DFT results

When the Rb2CuF5 (001) surface (No. 62) (slab: large) is calculated with DFT (r2SCAN), the ΔE_O* (r2SCAN) is 4.542 eV, the adsorption energy of OOH calculated with the r²SCAN functional is 4.37 eV and the ΔE(O*) − ΔE(OOH*) computed with r2SCAN is 0.17 eV.
When X2 phase Y2SiO5 is calculated with DFT (r2SCAN), the crystal density is 4.43 g/cm3, the decomposition energy ΔE_d (compound minus competing phases) is -36 meV atom⁻¹ and the E_coh is 7.04 eV atom⁻¹. In experiments on Y2SiO5 (C2/c), the density is 4.44 g/cm³ (single crystal, X-ray density, X-ray diffraction).
When Ca2SeCl2 (P-3m1) is calculated with r2SCAN+rVV10, the bulk elastic modulus is 27 GPa.
We ran hybrid DFT (HSE06) on Zn3ScGaO6 (No. 160) and found that its computed E_gap is 3.39 eV.
We ran r2SCAN+rVV10 on Na2PdF5 (No. 15) and found that its crystal density is 3.75 g/cm3, its decomposition energy ΔE_d (compound minus competing phases) is 7 meV atom⁻¹ and its E_coh is 3.69 eV atom⁻¹.
We ran r2SCAN+rVV10 on the Sc2GeSe (001) surface (No. 141) and found that its surface energy γ is 0.92 J/m^2.
We ran the study of a defect in HSE06 (with r2SCAN's lattice and size correction) on interstitial H in Mg2C (Fm-3m) and found that its depth of the defect donor level from the conduction band edge (HSE06 hybrid functional) is 0.04 eV, its E_A − E_VBM of the defect (HSE06) is 1.35 eV, its distance of the deepest charge transition level from the closer band edge, calculated with HSE06 is 0.04 eV and its H⁺ interstitial formation energy at the valence band edge with respect to gas-phase H2 (HSE06 hybrid functional) is 0.00 eV.
We ran DD-RSH-CAM, as a correction to r2SCAN+rVV10 on the Ba2SrTi2O7 (001) surface (No. 139) and found that its DD-RSH-CAM ionization potential is 4.50 eV and its EA (DD-RSH-CAM) is -0.09 eV.
We ran DFT-PBEsol on Ta11Ru4 (No. 136) and found that its modulus of rigidity is 95 GPa and its Young's modulus is 252 GPa.
When CuAlTe2 (No. 122) is calculated with HSEsol, the net magnetic moment μ is 0.00 μB/atom.
We ran hybrid DFT (HSE06) on tetragonal Na3PS4 (P-421c) and found that its computed E_gap is 3.37 eV. In the lab, it shows a band gap of 4.05 eV (powder, UV-vis diffuse reflectance).
We ran hybrid DFT (HSE06) on Chevrel-phase HgMo6Se8 and found that its computed E_gap is 0.17 eV.
We ran DFT (r2SCAN) on In12V3SbO28 (No. 1) (spin-restricted) and found that its crystal density is 6.61 g/cm3 and its E_coh is 4.78 eV atom⁻¹.
We ran r2SCAN+U on N at an interstitial site (N(i)) in Ba2Fe6O11 (No. 58) (remark: with one O atom pushed out of its site) and found that its binding energy of a single interstitial N atom is -3.06 eV and its ΔV on adding one N atom is 7.0 Å^3.
When a Na-on-Mg substitution (Na(Mg)) in MgO is calculated with r2SCAN, against HSE06's band edges, the acceptor ionization energy ΔE_A from the valence band edge is 1.17 eV and the energy separation between the deepest defect level and the nearest band edge is 1.17 eV.
When Ca3InO (No. 221) is calculated with DFT (r2SCAN), the crystal density is 3.63 g/cm3, the decomposition energy ΔE_d (compound minus competing phases) is -2 meV atom⁻¹, the E_coh is 3.87 eV atom⁻¹ and the electronic DOS g(E_F) is 0.62 per eV per atom.
We ran DFT (r2SCAN) on Y2Ru (Pnma) and found that its volume per atom is 24.1 Å³ per atom.
We ran DFT (r2SCAN) on ordered Hf0.5Ti0.5O2 (No. 13) (spin-restricted) and found that its modulus of rigidity is 67.5 GPa and its Young's modulus is 178 GPa.
We ran DFT (r2SCAN) on TiAg15 (No. 47) and found that its formation energy from the elements is 0.03 eV atom⁻¹.
We ran DFT (r2SCAN) on the YAsO3 (10-1) surface (No. 11) and found that its valence band maximum below the vacuum level is 6.16 eV.
When wolframite InTaO4 (No. 13) is calculated with G0W0@r2SCAN, the computed difference between the direct and fundamental G0W0 band gaps without excitonic effects is 0.21 eV.
When TmCuGa3 (No. 107) is calculated with DFT (r2SCAN), the bulk elastic modulus is 99 GPa.
We ran DFT (r2SCAN) on the Hf4ZrN6 (025) surface (No. 63) and found that its surface energy γ is 1.88 J/m^2.
When TaOsSi (P-62m) is calculated with DFT (r2SCAN), the bulk elastic modulus is 282 GPa.
We ran DFT (r2SCAN) on Na2AuSb (No. 63) and found that its formation energy from the elements is -0.56 eV atom⁻¹.
We ran DFT (r2SCAN) on Ca7TiRu16O48 (No. 157) and found that its volume per atom is 12.4 Å³ per atom.
When Sr3Al2O6 (No. 167) is calculated with DFT (r2SCAN), the crystal density is 4.06 g/cm3, the decomposition energy ΔE_d (compound minus competing phases) is 18 meV atom⁻¹ and the E_coh is 5.89 eV atom⁻¹.
We ran r2SCAN+rVV10 on NiAuIn2 (No. 164) and found that its crystal density is 10.41 g/cm3, its decomposition energy ΔE_d (compound minus competing phases) is 34 meV atom⁻¹, its E_coh is 3.71 eV atom⁻¹ and its electronic DOS g(E_F) is 0.39 per eV per atom.
We ran DFT (r2SCAN) on Zr5Bi (P-62m) and found that its crystal density is 7.86 g/cm3, its decomposition energy ΔE_d (compound minus competing phases) is 115 meV atom⁻¹, its E_coh is 5.22 eV atom⁻¹ and its electronic DOS g(E_F) is 1.10 per eV per atom.
We ran DFT (r2SCAN) on the Nb3Ni2Si (110) surface (No. 227) (remark: on the Ni side of (110), O next to Nb, H to Nb and Ni) and found that its energy of dissociatively adsorbed H2O with adjacent fragments, using the r²SCAN functional is -3.30 eV.
We ran DFT (r2SCAN) on Zr3Se (No. 86) and found that its net magnetic moment μ is 0.00 μB/atom.
We ran DFT (r2SCAN) on a neutral Ni vacancy in half-Heusler ScNiBi (F-43m) and found that its vacancy-induced change in total magnetic moment is 0.00 μ_B.